First-principles data

InGa2B2As5 (R3m), external pressure of 6 GPa | PBEsol | volume 19 Å³/atom
ScTiP2 (R-3m), external pressure of 10 GPa | MACE-MPA-0 (machine-learned potential) | volume 16 Å³/atom
TaO (Fm-3m) | MACE-MPA-0 (machine-learned potential) | volume 11 Å³/atom [experiment: volume = 10.81 Å³/atom (diffraction)]
Nb3V2Ge (Cmmm) | PBEsol | volume 15 Å³/atom
ordered Ta1.5Nb2.5Pt (Amm2) | r2SCAN | volume 17 Å³/atom
scheelite LuNbO4 (I41/a) | SevenNet-0+D3(BJ) (machine-learned potential) | volume 12 Å³/atom
ordered Ga0.5Al0.5N (Cm) | PBEsol | volume 11 Å³/atom
TiFe4Au (F-43m) | r2SCAN+rVV10 (remark: doubtful) | volume 13 Å³/atom
Ba2Cu3 (R-3m) | MACE-MPA-0 (machine-learned potential) | volume 30 Å³/atom
Ca2ZnAl6 (C2/m) | PBEsol | volume 20 Å³/atom
CsBr2 (C2/m) | PET-OMat-S+D3(BJ) (machine-learned potential) | volume 46 Å³/atom
VMnIn (I4mm) | optB88-vdW | volume 15 Å³/atom
chalcopyrite AgInSe2 (I-42d) | PET-OMat-S (machine-learned potential) | volume 29 Å³/atom [experiment: volume = 27.00 Å³/atom (diffraction)]
WRuSiGe3 (Amm2) | LAK | volume 15 Å³/atom
ZrAg3 (P63/mmc) | HSE06 | volume 19 Å³/atom
Sc2AuAl3 (R-3m) | r2SCAN | volume 18 Å³/atom